First-principles data

Q: What does PET-OMAD-S (machine-learned potential) give for LiCu2Si (space group Fm-3m)?
A: The bulk modulus K is 108 GPa.

Task: estimate the r2SCAN+D3(BJ)-ATM result for Mg2Pd3Ga (space group #164).
Answer: volume per atom 15.0 Å3/atom

Task: estimate the r²SCAN result for FeRh2In (space group P4/mmm) (-4.5% uniaxial strain along [100]).
Answer: magnetic moment per atom 1.15 μ_B/atom

Task: estimate the PBEsol result for SrCa2AgN (space group P4/mmm).
Answer: C33 84.15 GPa, C44 23.34 GPa, unscreened plasma energy averaged over polarisation directions 3.304 eV, ħω_p,ab 3.298 eV, c-axis Drude plasma frequency 3.315 eV and ⟨ρλ⟩ (orientational average) 21.31 10⁻¹⁶ Ω m²

Q: What does vdW-DF-cx give for Sc2Cu2C (space group #166) (remark: doubtful: it includes the strain energy of another functional's geometry)?
A: The formation enthalpy is -0.18 eV per atom.

Q: What does PBEsol give for K3BAsP (space group Cc)?
A: The vL (polycrystal) is 3.652 km s⁻¹, the transverse wave speed cT in a polycrystalline solid is 1.889 km s⁻¹ and the θD from elastic constants is 204.6 K.

Task: estimate the PET-OMat-S (machine-learned potential) result for HfZrO4 (space group I-4m2) (at 5 GPa).
Answer: lattice thermal conductivity at 300 K, averaged over x, y and z 11.79 W/(m K), lattice thermal conductivity perpendicular to the c axis at 300 K 14.69 W/(m K), c-axis phonon thermal conductivity κph at T = 300 K 5.987 W/(m K) and lattice thermal conductivity (κxx + κyy + κzz)/3 at 300 K with one isotope per element 11.85 W/(m K)

Task: estimate the HSE06 result for Sr6Ag3AlSn2 (space group #5).
Answer: volume per atom 33.7 Å3/atom

Q: What does HSE06 give for MnAu5 (space group #189)?
A: The volume per atom is 17.4 Å3/atom.

Q: What does PBEsol give for HfPtGa (space group #187)?
A: The formation enthalpy is -0.89 eV per atom.

Task: estimate the rev-vdW-DF2 result for MgSiO3 post-perovskite (space group #63).
Answer: volume per atom 8.3 Å3/atom
Experiment gives MgSiO3 (Pbca) a volume of 10.41 Å³/atom (diffraction).

Task: estimate the r²SCAN result for Sc6Al2CN (space group #225) (uniaxial strain ε = +2.4% along [111]).
Answer: electronic density of states near the Fermi level (within about 0.2 eV) 0.323 states/eV per atom, elastic strain energy 6.608 meV per atom and σ_uniaxial (tensile > 0) 4.942 GPa